Simulation summary

With HSE, we obtain for CsScS2 (P63/mmc) a lattice constant a of 3.878 Å, a lattice constant c of 15.84 Å, a density of 3.895 g/cm³ and a mean distance to the nearest neighbour of 2.825 Å.
With r²SCAN, we obtain for CaPb2SnTe3S (Pm) a lattice constant a of 7.812 Å, a lattice constant b of 4.446 Å, a lattice constant c of 7.842 Å, a density of 6.358 g/cm³, a mean distance to the nearest neighbour of 3.013 Å and a β of the conventional cell of 108.6 °.
With r²SCAN, we obtain for Sn5Ge3Si4 (P3m1) a lattice constant a of 4.183 Å, a lattice constant c of 21.01 Å, a density of 4.819 g/cm³ and a mean distance to the nearest neighbour of 2.522 Å.
With r2SCAN+D3(BJ), we obtain for C7H3F2P (P21/m) a lattice constant a of 3.851 Å, a lattice constant b of 7.661 Å, a lattice constant c of 11.47 Å, a density of 1.532 g/cm³, a mean distance to the nearest neighbour of 1.248 Å and a β of the conventional cell of 90.17 °.
Calculations on Sn3SeTe2 (I4/mmm) (at 1 GPa) with r²SCAN yield a lattice constant a of 4.400 Å, a lattice constant c of 18.62 Å, a density of 6.359 g/cm³, a mean distance to the nearest neighbour of 3.047 Å, a shortest distance from Sn to its first shell of neighbours of 2.980 Å and a longest distance from Sn to its first shell of neighbours of 3.194 Å.
Calculations on Co3RuNi4Si4 (P-1) (+2% isotropic strain within the (100) plane) with r²SCAN yield a lattice constant a of 6.263 Å, a lattice constant b of 6.411 Å, a lattice constant c of 8.028 Å, a density of 7.765 g/cm³, a mean distance to the nearest neighbour of 2.284 Å and a shortest distance from Si to its first shell of neighbours of 2.231 Å.
With rVV10, we obtain for TaNb2WTe8 (Imm2) a lattice constant a of 3.717 Å, a lattice constant b of 27.61 Å, a lattice constant c of 6.425 Å, a density of 7.917 g/cm³ and a mean distance to the nearest neighbour of 2.809 Å.
Calculations on Pt5PbP (P4/mmm) (+1.2% isotropic strain within the (110) plane) with r²SCAN yield a lattice constant a of 3.984 Å, a lattice constant c of 7.377 Å, a density of 17.22 g/cm³, a mean distance to the nearest neighbour of 2.540 Å, a shortest distance from P to its first shell of neighbours of 2.440 Å and a longest distance from P to its first shell of neighbours of 2.440 Å.
With r²SCAN, we obtain for hexagonal TaB2 a lattice constant a of 3.094 Å, a lattice constant c of 3.308 Å, a density of 12.27 g/cm³, a mean distance to the nearest neighbour of 2.002 Å, a shortest distance from Ta to its first shell of neighbours of 2.434 Å and a longest distance from Ta to its first shell of neighbours of 2.434 Å. When it is measured, a = 3.096, c = 3.224 Å (polycrystal, X-ray diffraction) and the density is 12.58 g/cm³.
Calculations on Sr2Pd4As3 (I-4m2) (-1% isotropic strain within the (001) plane) with r²SCAN yield a lattice constant a of 4.294 Å, a lattice constant c of 20.16 Å, a density of 7.378 g/cm³, a mean distance to the nearest neighbour of 2.651 Å, a shortest distance from Sr to its first shell of neighbours of 3.242 Å and a longest distance from Sr to its first shell of neighbours of 3.556 Å.
With r2SCAN+D3(BJ), we obtain for C22H14N2 (P21/c) (at 2 gigapascals) a lattice constant a of 9.002 Å, a lattice constant c of 14.71 Å, a density of 1.627 g/cm³, a mean distance to the nearest neighbour of 1.155 Å, a shortest distance from C to its first shell of neighbours of 1.076 Å and a longest distance from C to its first shell of neighbours of 1.442 Å.
Calculations on C3H6N6O5 (P21/c) with r2SCAN+D3(BJ) yield a lattice constant a of 10.03 Å, a lattice constant c of 9.977 Å, a density of 1.812 g/cm³, a mean distance to the nearest neighbour of 1.179 Å, a β of the conventional cell of 103.4 ° and a shortest distance from N to its first shell of neighbours of 1.009 Å. Experimentally, it has a = 10.165, b = 7.812, c = 9.959 Å (173 K, X-ray diffraction, on the paper's own axes).
With HSE, we obtain for RbAg2AuS2 (C2/m) (C2/m order with 67% unlike pairs) a lattice constant a of 10.58 Å, a lattice constant b of 5.881 Å, a lattice constant c of 5.967 Å, a density of 5.029 g/cm³ and a mean distance to the nearest neighbour of 2.571 Å.
With r²SCAN, we obtain for A15 Mo3Ge a lattice constant a of 4.941 Å, a density of 9.928 g/cm³, a mean distance to the nearest neighbour of 2.543 Å, a shortest distance from Ge to its first shell of neighbours of 2.762 Å and a longest distance from Ge to its first shell of neighbours of 2.762 Å. In experiments on it, a = 4.93 Å (cubic) and the density is 9.7 g/cm³ (cubic).
Calculations on RhPt8 (I4/mmm) ([001] axis strained uniaxially by -0.75%) with r²SCAN yield a lattice constant a of 8.358 Å, a lattice constant c of 3.890 Å, a density of 20.33 g/cm³, a mean distance to the nearest neighbour of 2.758 Å, a shortest distance from Pt to its first shell of neighbours of 2.756 Å and a longest distance from Pt to its first shell of neighbours of 2.815 Å.
Calculations on CN6O (Pnma) with r2SCAN+D3(BJ) (remark: doubtful: the pseudopotential, basis or grid may have caused an error) yield a lattice constant a of 5.370 Å, a lattice constant b of 5.508 Å, a lattice constant c of 13.84 Å and a density of 1.818 g/cm³. Experimentally, it has a = 5.431, b = 5.797, c = 13.8 Å (150 K, diffraction, on the paper's own axes).
With GGA-PBEsol, we obtain for ordered Hf0.75Ti0.25Fe2 (R3m) (+1.5% isotropic strain within the (10-10) plane) (remark: doubtful) a lattice constant a of 4.803 Å, a lattice constant c of 24.01 Å, a density of 10.56 g/cm³, a mean distance to the nearest neighbour of 2.535 Å, a shortest distance from Hf to its first shell of neighbours of 2.796 Å and a longest distance from Hf to its first shell of neighbours of 3.026 Å.
Calculations on TiCr2 (Fd-3m) (at 4 GPa) with r²SCAN yield a lattice constant a of 6.767 Å, a density of 6.510 g/cm³, a mean distance to the nearest neighbour of 2.530 Å, a shortest distance from Ti to its first shell of neighbours of 2.806 Å, a longest distance from Ti to its first shell of neighbours of 2.930 Å and a change in volume of -1.781 %. Experiment gives TiCr2 (C15, Fd-3m) at ambient pressure a = 6.943 Å.
With r2SCAN+D3(BJ), we obtain for C6N6O3 (P21) (+0.75% isotropic strain within the (001) plane) a lattice constant a of 5.968 Å, a lattice constant b of 7.565 Å, a lattice constant c of 9.035 Å, a density of 1.746 g/cm³, a mean distance to the nearest neighbour of 1.257 Å and a shortest distance from O to its first shell of neighbours of 1.192 Å. Measurements on C6N6O3 (P21) find a = 6.093, b = 7.504, c = 9.297 Å (293 K, on the paper's own axes).
Calculations on N (P21) (at 1 gigapascals) with r2SCAN+D3(BJ) yield a lattice constant a of 3.372 Å, a lattice constant b of 6.228 Å, a lattice constant c of 3.486 Å, a density of 1.373 g/cm³, a mean distance to the nearest neighbour of 1.106 Å and a shortest distance from N to its first shell of neighbours of 1.106 Å. As measured, N2 (solid) at ambient pressure has a density of 1026 kg/m³ (21 K).
Calculations on SrCa3Ge4O12 (Pm) with GGA-PBEsol yield a lattice constant a of 5.311 Å, a lattice constant b of 7.511 Å, a lattice constant c of 5.320 Å, a density of 5.402 g/cm³, a mean distance to the nearest neighbour of 1.997 Å and a β of the conventional cell of 90.02 °.
With r²SCAN, we obtain for Ba3SrNb2O9 (P-3m1) ([11-20] axis strained uniaxially by -1.2%) a lattice constant a of 5.952 Å, a lattice constant c of 7.700 Å, a density of 5.874 g/cm³, a mean distance to the nearest neighbour of 2.169 Å, a shortest distance from Nb to its first shell of neighbours of 1.891 Å and a longest distance from Nb to its first shell of neighbours of 1.897 Å.
Calculations on Cu2ZnSnS2Se2 (P1) (P1 order with 67% unlike pairs) with r²SCAN yield a lattice constant a of 5.553 Å, a lattice constant b of 5.558 Å, a lattice constant c of 6.787 Å, a density of 5.172 g/cm³ and a mean distance to the nearest neighbour of 2.349 Å.
Calculations on GdIn2 (P6/mmm) with GGA-PBEsol yield a lattice constant a of 4.951 Å, a lattice constant c of 3.495 Å, a density of 8.660 g/cm³ and a mean distance to the nearest neighbour of 3.022 Å.
Calculations on TiAlMo5 (Fmm2) (at 1.5 gigapascals) with r²SCAN yield a lattice constant a of 3.172 Å, a lattice constant b of 4.456 Å, a lattice constant c of 30.66 Å, a density of 8.501 g/cm³, a mean distance to the nearest neighbour of 2.692 Å and a shortest distance from Mo to its first shell of neighbours of 2.658 Å.
Calculations on zinc-blende Si0.5Sn0.5 (+0.75% isotropic strain within the (111) plane) with r²SCAN yield a lattice constant a of 6.039 Å, a density of 4.428 g/cm³, a mean distance to the nearest neighbour of 2.606 Å, a shortest distance from Si to its first shell of neighbours of 2.606 Å, a longest distance from Si to its first shell of neighbours of 2.618 Å and a strain normal to the (111) plane of -0.317 %.
Calculations on Ba2HfO4 (I4/mmm) with HSE yield a lattice constant a of 4.149 Å, a lattice constant c of 13.43 Å, a density of 7.431 g/cm³ and a mean distance to the nearest neighbour of 2.241 Å.
Calculations on C4O6 (P21/c) with rVV10 yield a lattice constant a of 4.694 Å, a lattice constant b of 5.811 Å, a lattice constant c of 9.024 Å, a density of 2.178 g/cm³, a mean distance to the nearest neighbour of 1.294 Å and a β of the conventional cell of 116.8 °.
With HSE, we obtain for SrTaNO2 (Pmc21) (+2% uniaxial strain along [010]) a lattice constant a of 3.944 Å, a lattice constant b of 5.882 Å, a lattice constant c of 5.760 Å, a density of 7.818 g/cm³, a mean distance to the nearest neighbour of 2.089 Å and a shortest distance from Ta to its first shell of neighbours of 1.884 Å.
Calculations on Hg7S2Te5 (R3m) (at 1 GPa) with r²SCAN yield a lattice constant a of 4.494 Å, a lattice constant c of 77.05 Å, a density of 7.786 g/cm³, a mean distance to the nearest neighbour of 2.708 Å, a shortest distance from S to its first shell of neighbours of 2.546 Å and a longest distance from S to its first shell of neighbours of 2.676 Å.
With HSE, we obtain for AgZn2GaS4 (Fmm2) a lattice constant a of 7.890 Å, a lattice constant b of 7.890 Å, a lattice constant c of 10.68 Å, a density of 4.361 g/cm³ and a mean distance to the nearest neighbour of 2.334 Å.
With HSE, we obtain for Ca2ZnNSb (P21/m) (-1% isotropic strain within the (100) plane) a lattice constant a of 6.986 Å, a lattice constant b of 3.985 Å, a lattice constant c of 8.207 Å, a density of 4.291 g/cm³, a mean distance to the nearest neighbour of 2.248 Å and a shortest distance from Sb to its first shell of neighbours of 2.568 Å.